PBEsol predicts that Pd4Al3Ge (space group R3) has a lattice constant a of 6.906 Å and a c of 8.387 Å. HSE06@PBE gives an isolated sheet of In<sub>6</sub>Te<sub>2</sub>SSe<sub>3</sub> (remark: doubtful) an E<sub>vac</sub> − E<sub>CBM</sub> of 4.11 eV. r²SCAN predicts that neutral Zr on the Ti site (Zr<sub>Ti</sub>) in ZrTiC<sub>2</sub> (space group P4/mmm) (32-atom cell) has a near-Fermi-level density of states (DOS, window half-width ≈ 0.4 eV) of 0.139 states/eV per atom. r2SCAN+rVV10 predicts that the (110) facet of Fe (space group Fm-3m) (10.8 Å film) (remark: doubtful: it includes the strain energy of another functional's geometry) has a surface energy of 3.78 J/m2. In the lab, Fe (δ, Im-3m) shows a mean surface energy of 2.22 J/m² (high temperature, printed temperature unit doubtful). PET-OMat-S (machine-learned potential) predicts that a neutral H interstitial in NbSiC2 (space group P63mc) (32-atom cell, from the pure elements) has a defect formation energy of -0.22 eV. PBE+D3(BJ) predicts that the (001) surface of rock-salt CsCl (space group Fm-3m) (3.4 Å film) has a computed energy gap of 4.40 eV. When bulk CsCl (Pm-3m) is measured, the band gap is 8.1 eV. PBEsol predicts that the (001) facet of fcc La (space group Fm-3m) (10.3 Å film) has a surface energy of 0.86 J/m2. PBE predicts that the (11-20) facet of In<sub>5</sub>NP<sub>2</sub>As<sub>2</sub> (space group R3m) (4.2 Å film) has a surface energy of 0.31 J/m2. HSE06@PBE gives the (110) facet of AlN (space group F-43m) (15.5 Å film) an E<sub>vac</sub> − E<sub>CBM</sub> of 2.50 eV. In experiments on AlN (P63mc), the electron affinity is 1.9 eV. r²SCAN gives the (010) facet of Pd<sub>4</sub>Co<sub>2</sub>Si<sub>3</sub> (space group Amm2) (20.6 Å film) a net spin moment of 0.22 μB per atom. PBE predicts that a neutral La vacancy defect (Vac<sub>La</sub>) in LaYAl<sub>6</sub> (space group P-6m2) (48-atom cell) has a near-Fermi-level density of states (DOS, window half-width ≈ 0.4 eV) of 0.380 states/eV per atom. PBEsol gives a (10-10) film of TiMoN2 (about 7 Å thick) a near-Fermi-level density of states (DOS, window half-width ≈ 0.2 eV) of 0.577 states/eV per atom. PET-OMAD-S (machine-learned potential) predicts that InAl<sub>3</sub>PAs<sub>3</sub> (space group Pm) has a volume of 23.4 Å³ per atom. r²SCAN predicts that Al-site Zn (Zn<sub>Al</sub>) in GaAlO<sub>3</sub> (space group R32) (12.5% Zn) has a total spin moment per cell of 1 μ_B and a maximum local spin moment of 0.114 μ_B. rVV10 gives a neutral Te vacancy defect (Vac<sub>Te</sub>) (next to 3 Sb) in ScGe<sub>2</sub>SbTe<sub>5</sub> (space group P3m1) (36-atom cell, from the pure elements) (remark: doubtful) a defect formation energy of 1.71 eV. PBE+D3(BJ) predicts that the (0001) facet of Li<sub>3</sub>Bi (space group P6<sub>3</sub>/mmc) (12.8 Å film) (remark: doubtful: it includes the strain energy of another functional's geometry) has a surface energy of 0.59 J/m2. MACE-MPA-0 (machine-learned potential) predicts that KMgSb (space group P63mc) has a formation enthalpy of -0.39 eV atom⁻¹. PBEsol predicts that Si-site As (As<sub>Si</sub>) (site 5 of 11) in PbSi<sub>11</sub> (space group P3m1) (1 in 44) has a near-Fermi-level density of states (DOS, window half-width ≈ 0.4 eV) of 0.150 states/eV per atom. LDA predicts that a neutral O vacancy defect (Vac<sub>O</sub>) in alpha-cristobalite SiO<sub>2</sub> (space group P4<sub>3</sub>2<sub>1</sub>2) (24-atom cell) has an average displacement of first-nearest-neighbor atoms away from the defect site of -0.280 Å and a max. displacement of host atoms of 0.978 Å. r²SCAN predicts that InSb (space group Pa-3) has a near-Fermi-level density of states (DOS, window half-width ≈ 0.4 eV) of 0.105 states/eV per atom. PBEsol gives the (110) facet of KH (space group Fm-3m) (7.9 Å film) a z<sub>max</sub> − z<sub>min</sub> of the slab's atomic positions of 5.773 Å and a minimum distance between any two atoms of 2.666 Å. PBEsol predicts that orthorhombic perovskite BaZrS<sub>3</sub> has a formation enthalpy of -1.90 eV atom⁻¹. PBEsol+D3 gives the (11-20) facet of GaAlN<sub>2</sub> (space group P3m1) (4.7 Å film) an E<sub>vac</sub> − E<sub>CBM</sub> of 3.83 eV. PBEsol gives TaC (space group I4/mmm) (under -1.6% of biaxial strain in the (001) plane) a near-Fermi-level density of states (DOS, window half-width ≈ 0.4 eV) of 0.304 states/eV per atom. PBE+D3(BJ) predicts that an isolated sheet of BiSbTe<sub>3</sub> (space group R3m) (3 layers) has an energy of cleavage of 0.47 J/m2. MACE-MPA-0 (machine-learned potential) gives the (001) surface of MgO (space group Fm-3m) (12.6 Å film) a surface energy of 0.70 J/m2. In experiments on it, the surface energy is 1.2 J/m² ((001) face, extrapolated to 0 K). GFN1-xTB (tight binding) gives In2AlGaP2As2 (space group Pm) a ΔH<sub>mix</sub> relative to InGaPAs (Pmn21) and InAlPAs (Pmn21) of -16.71 meV/atom. PBE predicts that a neutral Ta vacancy defect (Vac<sub>Ta</sub>) (site 1 of 2) in MgHfTa<sub>2</sub>O<sub>8</sub> (space group P2) (24-atom cell, from the pure elements) has a defect formation energy of 17.59 eV. PBEsol+D3(BJ) gives the (11-20) facet of Al<sub>2</sub>AsSb (space group R3m) (10.5 Å film) (remark: doubtful: it includes the strain energy of another functional's geometry) a surface energy of 0.89 J/m2. r²SCAN gives Sr<sub>3</sub>GaN<sub>3</sub> (space group P6<sub>3</sub>/m) a volume of 19.2 Å³ per atom. Experiment gives Sr3GaN3 (P63/m) a volume of 19.25 Å³/atom (235 K, diffraction). LDA gives P substituting for S in In2SeS (space group P63mc) (1 in 8) (remark: doubtful: the moment doesn't fit the electron count, so bands are partly filled on this k-mesh) a total spin moment per cell of 0.556 μ_B and a maximum local spin moment of 0.064 μ_B. PBE+D3(BJ) predicts that a sheet of TiMo2VTe8 (space group Pm) (2 layers) has an average nearest-neighbor distance of 2.713 Å, a vertical height h between the lowest and highest atoms of 23.59 Å and an avg. interlayer spacing of 13.02 Å.